First-principles data

copper(II) orthovanadate (P1̄) | PBEsol (remark: doubtful: it relaxed to a cell whose proportions differ from the given one's by over 8%) | mean atomic volume 11.7 A^3/atom [experimental value: volume 11.98 Å³/atom (diffraction)]